{"compound": "YSbO3", "space_group": "P2_1/c", "method": "r²SCAN", "ε_elec from r2SCAN": 4.04}
{"compound": "Ca2Zr3O8", "space_group": "P-1", "method": "HSE06", "decomposition energy ΔEd (compound minus competing phases) [meV/atom]": 60}
{"compound": "BiIn2O3F3", "space_group": "P2_1/c", "method": "r²SCAN", "theoretical minimum direct energy gap [eV]": 2.78}
{"compound": "LiPb4GdTh6Cl36", "space_group": "P-3", "method": "r²SCAN+rVV10", "density [g/cm³]": 4.20, "decomposition energy ΔEd (compound minus competing phases) [meV/atom]": 81, "atomisation energy per atom [eV per atom]": 4.38}
{"compound": "PdAuRe2N4", "space_group": "Pm", "method": "r²SCAN", "E_surf for the lowest-energy termination of the most easily formed face in the N-rich limit [J/m²]": 1.34}
{"compound": "Ag2SiSe3", "space_group": "Cmc2_1", "system": "neutral missing Ag atom", "method": "r²SCAN+rVV10", "vacancy-induced change in total magnetic moment [μ_B]": 0.00}
{"compound": "UReB4", "space_group": "Pmmm", "method": "r²SCAN", "mean atomic volume [A^3/atom]": 11}
{"compound": "Na9Ba10AgTe10F10", "space_group": "P-4", "method": "HSE06", "theoretical electronic band gap [eV]": 3.4}
{"compound": "Ti14W4B4C17", "space_group": "R-3m", "method": "r²SCAN", "ΔHf [eV per atom]": -0.7}
{"compound": "Co2Ni5Si", "space_group": "P4/mmm", "method": "r²SCAN", "K0 [GPa]": 227}
{"compound": "ordered Cd0.5Zn0.5SnO3", "space_group": "R3", "method": "r²SCAN", "K0 [GPa]": 186}
{"compound": "Ca3Lu2Ge3O12", "space_group": "Ia-3d", "method": "a hybrid's calculation of manganese's light (HSE06 ΔSCF on r²SCAN+U's structure, scaled to measurement)", "emission energy Eem of Mn²⁺ [eV]": 2.12}